Simulation summary

NbRh (space group No. 10) (at p = 3 GPa) was studied in DFT-PBEsol (remark: without LO-TO splitting), where its highest Γ-point phonon frequency equals 221 cm⁻¹.
Rb4AuBr3 (space group No. 65) was studied in DFT-PBEsol (remark: doubtful), where its reciprocal of the direction-averaged inverse hole effective mass equals 3.904 m_e.
ZrTiTa4Mo6 (space group C2/m) (at 7.5 GPa) was studied in r2SCAN+SOC, where its average volume per atom equals 16.2 Å³/atom.
LaLuTa2O8 (space group C2) was studied in DFT-PBEsol, where its formation energy per atom equals -3.27 eV per atom.
Within vdW-DF2, ZnCdO2 (space group No. 123) (uniaxial [001] strain of +3.6%) is found to have a mean density of states in a window of roughly ±0.2 eV centred on EF of 0.095 states/eV per atom, an E_strain of 3.973 meV atom⁻¹ and a uniaxial stress (tension positive) of 2.793 GPa.
Ta2VN3 (space group No. 194) was studied in DFT (LDA), where its average volume per atom equals 9.7 Å³/atom.
Within rVV10, alpha-AuO2F6 (at p = 2 GPa) is found to have an average volume per atom of 12.3 Å³/atom. In experiments on AuO2F6 (P-1) at ambient pressure, the volume is 13.27 Å³/atom (diffraction).
Fe6MnPdB4 (space group Amm2) was studied in BEEF-vdW, where its average volume per atom equals 9.6 Å³/atom.